Formula & Space group & System & Functional & Remark & Result & measured \\
\hline
MgZn3Se3Te & P3m1 & - & mBJ & - & calculated band gap 1.9 eV & - \\
LiAlSiO4 & I-4 & - & vdW-DF-cx & - & calculated smallest direct gap 5.658 eV & - \\
LaAg2HgSi & I4mm & - & r2SCAN & - & lowest optical phonon at the zone centre (negative if imaginary) 44.30 cm⁻¹ & - \\
CaCu2SiSe4 & I-42m & - & PBEsol & - & energy of formation -0.7 eV per atom & - \\
RuPSe & P2_1/c & +2.25% biaxial strain in the (001) plane & PBEsol & - & lowest optical phonon at the zone centre (negative if imaginary) 130.6 cm⁻¹ & - \\
NaO2Cl & Cmcm & - & PBEsol & doubtful: two programs disagree under PBEsol & lowest optical phonon at the zone centre (negative if imaginary) -74.70 cm⁻¹ & - \\
Rb3WO3F3 & R3 & +4.5% shear strain between [1-100] and [11-20] & PBEsol & - & calculated smallest direct gap 4.555 eV & - \\
Pt3TeS5 & Cm & +3% uniaxial strain along [010], other dimensions held & BEEF-vdW & doubtful: it relaxed to a cell whose proportions differ from the given one's by over 8% & calculated smallest direct gap 0.587 eV & - \\
TaNiSi4 & R-3m & - & MS0 & - & calculated band gap 0.0 eV & - \\
Ba2CaCl6 & P-62m & - & PBE0-1/3+SOC & - & lowest optical phonon at the zone centre (negative if imaginary) 61.78 cm⁻¹ & - \\
Ag2SnGeTe4 & Fmm2 & - & r²SCAN+D3(BJ) & - & density of states within about 0.2 eV of the Fermi level 0.063 states/eV per atom & - \\
Mg3TaPd4 & P4/mmm & - & r2SCAN & - & density of states within about 0.2 eV of the Fermi level 0.425 states/eV per atom & - \\
K2Ca2I5Br & Amm2 & - & r2SCAN & - & volume 39 Å³ per atom & - \\
Fe4Al3Ge & Im-3m & - & PBEsol & - & net moment 0.2 μB per atom & - \\
C15 NbCr2 & Fd-3m & - & SevenNet-l3i5 (machine-learned potential) & - & volume 14 Å³ per atom & volume = 14.13 Å³/atom (diffraction) \\
Ta3Mo & Cmcm & - & PBEsol & - & calculated band gap 0.0 eV & - \\
CsCaAt3 & P6_3/mmc & - & HLE17 & - & mean electron mass 1.07 electron masses & - \\
ZnHfN2 & P3m1 & +3% uniaxial strain along [0001] & PBEsol on HSE06 bands with spin–orbit coupling & - & electron mobility at 300 K (mean over directions) 19.30 cm²/(V s); electron mobility at 300 K (along the stress) 10.78 cm²/(V s); electron mobility at 300 K (across the stress, on average) 23.55 cm²/(V s); hole mobility at 300 K (mean over directions) 113.5 cm²/(V s); hole mobility at 300 K (along the stress) 52.92 cm²/(V s); hole mobility at 300 K (across the stress, on average) 143.8 cm²/(V s) & - \\
Mg4ZnO5 & I4/mmm & +2.4% biaxial strain in the (001) plane & r2SCAN & - & volume 10 Å³ per atom & - \\
Li4ZrS4 & I-42m & - & SevenNet-l3i5 (machine-learned potential) & - & lowest optical phonon at the zone centre (negative if imaginary) 115.0 cm⁻¹ & - \\
MgMo2Se4 & Fd-3m & - & LDA & not the ground state & net moment 0.8 μB per atom & - \\
zinc-blende CdS & F-43m & +2.4% uniaxial strain along [111] & Stillinger-Weber (force field) & - & volume 25 Å³ per atom & unstrained CdS (F-43m): volume = 24.81 Å³/atom (diffraction) \\
Ag2Cu & I4/mmm & - & HSE06 & - & lowest optical phonon at the zone centre (negative if imaginary) 88.45 cm⁻¹ & - \\
In5Al3P5As3 & P3m1 & - & PBEsol & - & lowest optical phonon at the zone centre (negative if imaginary) 25.93 cm⁻¹; mean lattice thermal conductivity at 300 K 16.82 W/(m K); lattice thermal conductivity across the c axis at 300 K 19.96 W/(m K); lattice thermal conductivity along the c axis at 300 K 10.55 W/(m K); mean lattice thermal conductivity at 300 K with a single isotope of each element 16.86 W/(m K) & - \\